We ran GGA-PBEsol on W3Mo5 (space group P4mm) and found that its elastic constant C44 is 118.7 GPa, its Poisson's ratio (Hill average) is 0.304, its longitudinal speed of sound in a polycrystal is 5.857 km/s, its transverse speed of sound in a polycrystal is 3.107 km/s and its elastic Debye temperature is 415.0 K.

We ran EAM (force field) on TiPdNiAu (space group I-4m2) and found that its elastic constant C44 is 59.43 GPa, its Poisson's ratio (Hill average) is 0.383, its longitudinal speed of sound in a polycrystal is 4.066 km/s, its transverse speed of sound in a polycrystal is 1.768 km/s and its elastic Debye temperature is 239.0 K.

We ran MACE-MPA-0 (machine-learned potential) on Ba5Ga (space group P4/mmm) and found that its elastic constant C44 is 7.24 GPa, its Poisson's ratio (Hill average) is 0.259, its longitudinal speed of sound in a polycrystal is 2.423 km/s, its transverse speed of sound in a polycrystal is 1.381 km/s and its elastic Debye temperature is 121.8 K.

We ran SevenNet-0 (machine-learned potential) on Nb8Cr (space group I4/mmm) and found that its elastic constant C44 is 2.13 GPa and its Poisson's ratio (Hill average) is 0.476.

We ran PET-OMAD-S+D3(BJ) (machine-learned potential) on ScAlWO6 (space group P312) and found that its elastic constant C44 is 92.42 GPa, its Poisson's ratio (Hill average) is 0.289, its longitudinal speed of sound in a polycrystal is 7.036 km/s, its transverse speed of sound in a polycrystal is 3.833 km/s and its elastic Debye temperature is 580.4 K.

We ran SevenNet-0 (machine-learned potential) on YNi2Ge (space group P63/mmc) and found that its elastic constant C44 is 42.38 GPa, its Poisson's ratio (Hill average) is 0.305, its longitudinal speed of sound in a polycrystal is 4.436 km/s, its transverse speed of sound in a polycrystal is 2.348 km/s and its elastic Debye temperature is 308.7 K.

We ran MACE-MPA-0 (machine-learned potential) on Mg4Sb2O (space group I4/mmm) and found that its elastic constant C44 is 26.31 GPa, its Poisson's ratio (Hill average) is 0.269, its longitudinal speed of sound in a polycrystal is 4.797 km/s, its transverse speed of sound in a polycrystal is 2.698 km/s and its elastic Debye temperature is 332.7 K.

When Rb3KS2 (space group P-4m2) is calculated with PET-MAD-S 1.6 (machine-learned potential), the elastic constant C44 is 6.54 GPa, the Poisson's ratio (Hill average) is 0.309, the longitudinal speed of sound in a polycrystal is 3.310 km/s, the transverse speed of sound in a polycrystal is 1.742 km/s and the elastic Debye temperature is 173.0 K.

We ran PET-OMat-S (machine-learned potential) on TiTa3V2N6 (space group R32) and found that its elastic constant C44 is 122.7 GPa, its Poisson's ratio (Hill average) is 0.299, its longitudinal speed of sound in a polycrystal is 6.974 km/s, its transverse speed of sound in a polycrystal is 3.736 km/s and its elastic Debye temperature is 579.0 K.

When Sn4STe3 (space group R-3m) is calculated with LDA, the elastic constant C44 is 53.07 GPa, the Poisson's ratio (Hill average) is 0.240, the longitudinal speed of sound in a polycrystal is 3.857 km/s, the transverse speed of sound in a polycrystal is 2.255 km/s and the elastic Debye temperature is 243.9 K.

When Cd2Zn2SeTe3 (space group R3m) is calculated with PET-OMAD-S (machine-learned potential), the elastic constant C44 is 15.24 GPa, the Poisson's ratio (Hill average) is 0.330, the longitudinal speed of sound in a polycrystal is 3.496 km/s, the transverse speed of sound in a polycrystal is 1.762 km/s and the elastic Debye temperature is 190.2 K.

When elemental iron (space group Fm-3m) (at 2.5 GPa) is calculated with r²SCAN (remark: doubtful), the elastic constant C44 is 276.4 GPa, the Poisson's ratio (Hill average) is 0.257, the longitudinal speed of sound in a polycrystal is 7.848 km/s, the transverse speed of sound in a polycrystal is 4.491 km/s and the elastic Debye temperature is 693.0 K. Experiment gives Fe (Im-3m) at ambient pressure a longitudinal speed of sound of 5.85 km/s (plate (bulk) velocity), a transverse speed of sound of 3.24 km/s (polycrystal, 295 K) and a Debye temperature of 460 K (calorimetric, fit at T near theta/2). Experiment gives Fe (cubic) at ambient pressure a Poisson's ratio of 0.2945 (298 K).